DFT results

Calculations on As1 Li1 Mg1 (space group F-43m, no. 216) (+1.5% uniaxial strain along [001]) with MS2 yield a volume per atom of 20 Å^3/atom.
With rVV10, we obtain for Ag1 Cl1 In1 P1 (space group P-6m2, no. 187) a volume per atom of 27 Å^3/atom.
Calculations on gray tin (tin) with MACE-MPA-0 (machine-learned potential) yield a volume per atom of 36 Å^3/atom. In experiments on it, the volume is 34.19 Å³/atom (diffraction).
Calculations on As2 Li5 N1 Zr1 (space group P4/mmm, no. 123) with MACE-MPA-0 (machine-learned potential) yield a volume per atom of 15 Å^3/atom.
With optB88-vdW, we obtain for pyrite-type palladium diantimonide a volume per atom of 25 Å^3/atom. In the lab, it shows a volume of 22.45 Å³/atom (diffraction).
With AM05, we obtain for Bi1 O6 Ru1 Sc2 (space group R3, no. 146) a volume per atom of 12 Å^3/atom.
With MACE-MPA-0 (machine-learned potential), we obtain for Bi1 Nb1 O6 Sr2 (space group P4/mmm, no. 123) a volume per atom of 16 Å^3/atom.
Calculations on Cd1 O4 Sn1 Zn2 (space group C2/m, no. 12) with SevenNet-l3i5 (machine-learned potential) yield a volume per atom of 13 Å^3/atom.